Simulation summary

ordered CaZr0.25Ti0.75SiO5 in P-1
functional: PBE0
remark: without LO-TO splitting
highest-frequency Γ mode without LO–TO splitting: 1016 cm^-1

Li2O2 in P-62m
functional: r2SCAN
remark: without LO-TO splitting
highest-frequency Γ mode without LO–TO splitting: 883 cm^-1
experiment: Li2O2 (P63/mmc): highest zone-centre phonon = 790 cm⁻¹ (powder, Raman)